Calculated properties

Calculations on B3 beryllium selenide (-0.8% biaxial strain in the (110) plane) with HSE06+BSE yield a n at 589 nm including e–h interaction of 2.637.
With HSE06+BSE, we obtain for O₈Sn₃Zn₂ (C2/m) a n at 589 nm including e–h interaction of 2.052.
Calculations on Al₆N₅P (P31m) (+2.4% biaxial strain in the (0001) plane, other dimensions held) with HSE06+BSE yield a n at 589 nm including e–h interaction of 2.463.
Calculations on B1 magnesium oxide with G0W0+BSE yield a n at 589 nm including e–h interaction of 1.772. Measurements on MgO (Fm-3m) find a refractive index of 1.7366 (at 589 nm, isotropic).
Calculations on gamma-magnesium orthogermanate with HSE06+BSE yield a n at 589 nm including e–h interaction of 1.844. In the lab, it shows a refractive index of 1.769 (powder, at 589 nm, grain immersion in white light).
Calculations on Mg₂SSe (R-3m) (at 5 GPa) with HSE06+BSE yield a n at 589 nm including e–h interaction of 2.591.
With G0W0+BSE, we obtain for O₄SiSn (Cmmm) (at 15 GPa) a n at 589 nm including e–h interaction of 1.837.
Calculations on rhombohedral Ba₂BiO₆Ta (+2% biaxial strain in the (10-10) plane) with HSE06+BSE yield a n at 589 nm including e–h interaction of 2.470.
With HSE06+BSE, we obtain for Ca₂O₈Si₃ (C2/m) a n at 589 nm including e–h interaction of 1.817.
Calculations on chalcopyrite magnesium silicon nitride (at 10 GPa) with G0W0+BSE yield a n at 589 nm including e–h interaction of 2.084.
With HSE06+BSE, we obtain for ZnTa2O6 (P42/mnm) a n at 589 nm including e–h interaction of 2.381.
With HSE06+BSE, we obtain for SrSnO₃ (strontium stannate) (Imma) a n at 589 nm including e–h interaction of 2.055.